Compound  Space group  Case  Theory  Remark  Mean atomic volume [Å^3/atom]  experiment
As1 La2 O8 P1  I-4, no. 82  +1% uniaxial strain along [100]  PET-OMAD-S (machine-learned potential)  doubtful: the cells may differ in a second way, such as a distortion that only some of them made, so their differences needn't come from the stated change  13.2  -
Al5 As1 Ga3 P7  R3m, no. 160  +0.75% biaxial strain in the (0001) plane  MACE-MPA-0 (machine-learned potential)  -  21.3  -
Al2 As4 Ga4 P1 Sb1  Cm, no. 8  -  r²SCAN+rVV10  -  23.1  -
tantalum(IV) selenide (TaSe<sub>2</sub>)  R3m, no. 160  at 6 GPa  LDA  -  18.9  TaSe2 (P63/mmc) at ambient pressure: volume 21.75 Å³/atom (diffraction)
IrPb  P63/mmc  -  PET-MAD-S 1.6 (machine-learned potential)  -  21.1  volume 19.21 Å³/atom (diffraction)
NaScAg2Cl6  R3  -  optPBE-vdW  doubtful  24.6  -
tetragonal AGS  -  -  vdW-DF3-opt2  -  21.5  volume 21.30 Å³/atom (diffraction)
Bi1 Se3 Sn1  R-3, no. 148  +1.6% biaxial strain in the (0001) plane  PET-OMat-S+D3(BJ) (machine-learned potential)  -  29.0  -
Pt4Ge  P-1  -  PBEsol  -  15.1  -
Ag1 Cs1 O1  I4/mmm, no. 139  -  CAM-B3LYP  -  28.3  volume 26.96 Å³/atom (diffraction)
Al1 As5 B1 Ga3  R3m, no. 160  -  r²SCAN  -  21.0  -
Br6 Pb1 Pd1  R-3m, no. 166  -  rev-vdW-DF2  -  32.4  -
Cu2 Mn1 Pt1  P4/mmm, no. 123  at 10 GPa  r²SCAN  -  12.6  -
ScIn3AlN5  Imm2  +3% biaxial strain in the (001) plane  r²SCAN+SOC  -  14.4  -
C2Cl4N3P  Cmcm  -  rVV10  -  19.0  -
H6 Mn1 Na1 Pb1  F-43m, no. 216  -  AM05  -  10.4  -